{"formula": "AgRbS", "sg": "P4/nmm", "xc": "DFT-PBEsol", "density ρ [g/cc]": 5.095, "⟨dNN⟩ [angstrom]": 2.874, "unit-cell parameter a [angstrom]": 4.365, "c-axis lattice parameter [angstrom]": 7.711, "⟨dNN⟩ (Ag site, 4-fold coordination) [angstrom]": 2.671}
{"formula": "GeO8SiSn2", "sg": "I-4", "xc": "DFT-PBEsol", "mean atomic volume [Å³ per atom]": 10.1}
{"formula": "Br3CsHg", "sg": "P6_3/mmc", "expt.": "Br3CsHg (trigonal noncentrosymmetric, P32): band gap 3.0 eV (powder, UV-vis diffuse reflectance)", "xc": "HSE06@PBE", "calculated Eg [eV]": 2.74}
{"formula": "Ge2MgN4Sn", "sg": "Cm", "xc": "DFT (LDA)", "electron band mass [m_0]": 0.53}
{"formula": "CoIr3", "sg": "Cmmm", "case": "+2.25% biaxial strain in the (001) plane", "xc": "DFT-PBEsol", "unit-cell parameter a [angstrom]": 5.427, "lattice constant b [angstrom]": 7.657, "c-axis lattice parameter [angstrom]": 2.647, "density ρ [g/cc]": 19.19, "⟨dNN⟩ [angstrom]": 2.647, "smallest first-neighbour distance of cobalt [angstrom]": 2.647}
{"formula": "NbO4Ta", "sg": "Cmmm", "xc": "DFT-PBEsol", "DOS within ~0.2 eV of EF [states/eV per atom]": 0.471}
{"formula": "cubic lead(II) titanate", "sg": "Pm-3m", "xc": "SCAN", "remark": "doubtful", "electron band mass [m_0]": 0.72}
{"formula": "AgNO3 (lunar caustic)", "sg": "R-3c", "xc": "DFT-PBE", "hole effective mass mh* harmonically averaged over directions [m_0]": 2.329}
{"formula": "PtSe2 (platinum(IV) selenide)", "case": "atomically thin sheet, +0.75% biaxial strain in its plane", "xc": "GFN1-xTB (tight binding)", "lowest zone-center optical phonon frequency (negative if imaginary) [cm^-1]": 145.5}
{"formula": "Cd2MgSe3", "sg": "P3m1", "case": "+4.5% uniaxial strain along [1-100], other dimensions held", "xc": "DFT-PBEsol", "electron band mass [m_0]": 0.09}
{"formula": "MoSeTe", "case": "atomically thin sheet, +4.8% biaxial strain in its plane", "xc": "HSEsol", "remark": "doubtful", "electron affinity [eV]": 4.72}
{"formula": "AgAu2Pd", "sg": "P-6m2", "case": "on the lattice of Au2AgIn", "xc": "DFT-PBE", "DOS within ~0.2 eV of EF [states/eV per atom]": 0.429, "mean carrier speed at the Fermi energy [10⁵ m/s]": 7.500}
{"formula": "tetradymite-type Sb2SeTe2", "sg": "R-3m", "case": "+0.8% biaxial strain in the (0001) plane", "xc": "PBE+D3(BJ)", "lowest zone-center optical phonon frequency (negative if imaginary) [cm^-1]": 49.23}
{"formula": "wurtzite tin monocarbide", "xc": "DFT-r2SCAN", "calculated Eg [eV]": 1.05}
{"formula": "MgVO3", "sg": "Cmcm", "expt.": "MgVO3 (Cmmm): volume 13.88 Å³/atom (diffraction)", "xc": "MACE-MPA-0 (machine-learned potential)", "mean atomic volume [Å³ per atom]": 14.6}
{"formula": "C2SiZr", "sg": "R3m", "case": "+0.75% uniaxial strain along [0001]", "xc": "WC", "mean atomic volume [Å³ per atom]": 13.2}